Simulation summary

Calculations on Ta2NbC3 (space group C2/m) (+0.8% uniaxial strain along [001]) with PBE yield a density of states within about 0.4 eV of the Fermi level of 0.335 states/eV per atom, an energy relative to the unstrained cell of 0.947 meV/atom and a uniaxial stress, positive in tension of 3.909 GPa. With PBEsol, we obtain for sodium (space group Im-3m) a volume of 36 Å³ per atom. In the lab, it shows a volume of 39.49 Å³/atom (293 K, diffraction). With r2SCAN+D3(BJ), we obtain for tetragonal magnesium fluoride (-3.6% (001) biaxial strain, out-of-plane dimension fixed) a lowest optical phonon at the zone centre (negative if imaginary) of -43.89 cm⁻¹, a mean electronic relative permittivity of 1.974, a long-wavelength refractive index (mean over directions) of 1.405 and a birefringence (extraordinary less ordinary index) of 0.014. When unstrained MgF2 (P42/mnm) is measured, the refractive index is 1.35 (infrared) and the size of the birefringence is 0.012 (single crystal, at 589.3 nm). When unstrained MgF2 (rutile, P42/mnm) is measured, the electronic permittivity is 1.9. With PET-OMat-S (machine-learned potential), we obtain for Sm2S3 (space group Pnma) a formation energy of -2.1 eV per atom. When Sm2S3 (phase not stated) is measured, the formation enthalpy is -1058 kJ/mol (298.15 K).